{"compound": "Cs2I3Rb(100) surface", "space_group": "Immm, #71", "system": "10.6 Å film", "method": "GGA-PBEsol", "surface formation energy [J/m^2]": 0.16}
{"compound": "low-pressure BMg3N3", "method": "HSE", "calculated max. energy gap near E_F [eV]": 2.592, "calculated energy gap between occupied and unoccupied states [eV]": 2.592}
{"compound": "Ca3SSi", "space_group": "Imma, #74", "method": "MACE-MPA-0+D3(BJ) (machine-learned potential)", "formation enthalpy [eV atom⁻¹]": -1.03}
{"compound": "Ca3LaSn12", "space_group": "P4/mmm", "system": "neutral N interstitial, 32-atom cell, from the pure elements", "method": "r²SCAN", "defect formation enthalpy ΔH_f [eV]": 0.87}
{"compound": "Cd6HgSeTe6", "space_group": "R3m, #160", "system": "Sb atom occupying a Te lattice site (site 4 of 6), 1 in 18", "method": "GGA-PBEsol", "remark": "doubtful", "M_tot per cell [Bohr magnetons]": 0.490, "maximum spin magnetic moment on a single atom [Bohr magnetons]": 0.064}
{"compound": "AsNi5Ti", "space_group": "P4/mmm, #123", "method": "r²SCAN", "density of electronic states g(E) within roughly 0.4 eV on either side of the Fermi level [states/eV per atom]": 0.488}
{"compound": "Hf2FeSi2", "space_group": "C2/m", "method": "r²SCAN", "density of electronic states g(E) within roughly 0.4 eV on either side of the Fermi level [states/eV per atom]": 0.497}
{"compound": "Bi2Ni", "space_group": "Pa-3, #205", "method": "LDA", "density of electronic states g(E) within roughly 0.4 eV on either side of the Fermi level [states/eV per atom]": 0.537}
{"compound": "spinel GeNi2O4", "system": "Se atom occupying a Ni lattice site, 12.5% Se", "method": "PBEsol+DMFT", "largest paramagnetic-state d-shell local moment at long times [Bohr magnetons]": 1.886, "largest instantaneous d-shell magnetic moment [Bohr magnetons]": 1.918}
{"compound": "GaMnNiPd(100) surface", "space_group": "I-4m2, #119", "system": "7.6 Å film", "method": "r²SCAN", "vacuum work function [eV]": 4.43}
{"compound": "As2Co2FeMn", "space_group": "Pmc21, #26", "method": "SevenNet-l3i5 (machine-learned potential)", "atomic volume [A^3/atom]": 12.7}
{"compound": "full-Heusler Co2GaMn", "system": "Pd atom occupying a Mn lattice site, 1 in 8", "method": "r²SCAN", "substitution energy E_sub [eV]": 0.97}
{"compound": "CdI2-type Te2Zr", "method": "r2SCAN+rVV10", "remark": "doubtful", "density of electronic states g(E) within roughly 0.4 eV on either side of the Fermi level [states/eV per atom]": 0.241}
{"compound": "Hg2Zn2S3Se", "space_group": "Pm", "system": "neutral Zn vacancy (next to 3 S and 1 Se), 32-atom cell, from the pure elements", "method": "r2SCAN+D3(BJ)-ATM", "remark": "doubtful: it includes the strain energy of another functional's geometry", "defect formation enthalpy ΔH_f [eV]": 3.75}
{"compound": "ScCo", "space_group": "Pm-3m", "method": "r2SCAN+rVV10", "remark": "doubtful: the moment doesn't fit the electron count, so bands are partly filled on this k-mesh", "maximum spin magnetic moment on a single atom [Bohr magnetons]": 1.021}
{"compound": "AlLa2Si", "space_group": "Pmc21, #26", "method": "HISS", "density of electronic states g(E) within roughly 0.4 eV on either side of the Fermi level [states/eV per atom]": 0.684}
{"compound": "CoFe2Pd3", "space_group": "P4/mmm, #123", "method": "vdW-DF-C09", "density of electronic states g(E) within roughly 0.2 eV on either side of the Fermi level [states/eV per atom]": 0.990, "degree of spin polarisation around E_F [%]": -73.93, "maximum spin magnetic moment on a single atom [Bohr magnetons]": 2.933}
{"compound": "Co2Pt3Cu7", "space_group": "Cmmm", "method": "EAM (force field)", "atomic volume [A^3/atom]": 11.9}
{"compound": "Pd9TiY2", "space_group": "P4/mmm, #123", "system": "neutral Pd-site vacancy (site 4 of 4), 24-atom cell, from the pure elements", "method": "r²SCAN", "defect formation enthalpy ΔH_f [eV]": 1.82}
{"compound": "FeNi2Pd2Zr", "space_group": "Imm2, #44", "method": "GGA-PBEsol", "atomic volume [A^3/atom]": 14.1}
{"compound": "AgAlO2", "space_group": "P63/mmc, #194", "system": "Se atom occupying an Ag lattice site, 1 in 8", "method": "r²SCAN", "remark": "doubtful", "M_tot per cell [Bohr magnetons]": 0.125, "maximum spin magnetic moment on a single atom [Bohr magnetons]": 0.028}
{"compound": "NiSi2Sr(11-20) surface", "space_group": "R3m, #160", "system": "3.9 Å film", "method": "HSE", "remark": "doubtful: it includes the strain energy of another functional's geometry", "surface formation energy [J/m^2]": 0.97}
{"compound": "Ti2Ag3", "space_group": "P4/nmm", "system": "(110) surface, 9.4 Å film", "method": "rMS-RPBEl", "vacuum work function [eV]": 4.08}
{"compound": "AlCl6Rh", "system": "Pt atom occupying a Rh lattice site in a sheet, 1 in 4", "method": "HSE", "remark": "doubtful: it includes the strain energy of another functional's geometry", "substitution energy E_sub [eV]": 1.72}
{"compound": "Ni2PdSc4Zn(10-10) surface", "space_group": "R-3m, #166", "system": "6.5 Å film", "method": "r²SCAN", "surface formation energy [J/m^2]": 1.54}
{"compound": "AuCa2Si3Zn4", "space_group": "P-4m2, #115", "system": "Hf atom occupying a Ca lattice site, 1 in 8", "method": "rev-vdW-DF2", "density of electronic states g(E) within roughly 0.4 eV on either side of the Fermi level [states/eV per atom]": 0.255}
{"compound": "Ba8AuIn2", "space_group": "C2/m", "system": "(110) surface, 11.2 Å film", "method": "r²SCAN", "density of electronic states g(E) within roughly 0.2 eV on either side of the Fermi level [states/eV per atom]": 1.095}
{"compound": "PtTeY2(11-20) surface", "space_group": "R-3m, #166", "system": "4.1 Å film", "method": "GGA-PBEsol", "vacuum work function [eV]": 3.56}
{"compound": "fct FePt", "method": "GGA-PBEsol", "density of electronic states g(E) within roughly 0.4 eV on either side of the Fermi level [states/eV per atom]": 0.782, "degree of spin polarisation around E_F [%]": -28.99, "maximum spin magnetic moment on a single atom [Bohr magnetons]": 2.925, "measured": "ordered moment = 2.8 μB (for Fe, by neutron diffraction, on a bulk sample)"}
{"compound": "Au3Zn(11-20) surface", "space_group": "P-6m2, #187", "system": "4.4 Å film", "method": "r²SCAN", "remark": "doubtful", "vacuum work function [eV]": 4.80}
{"compound": "Fe5Co3", "space_group": "I4/mmm", "system": "(100) surface, 7.9 Å film", "method": "GGA-PBEsol", "vacuum work function [eV]": 4.96}
{"compound": "AlPd3", "space_group": "I4/mcm, #140", "method": "HSE", "density of electronic states g(E) within roughly 0.2 eV on either side of the Fermi level [states/eV per atom]": 0.299}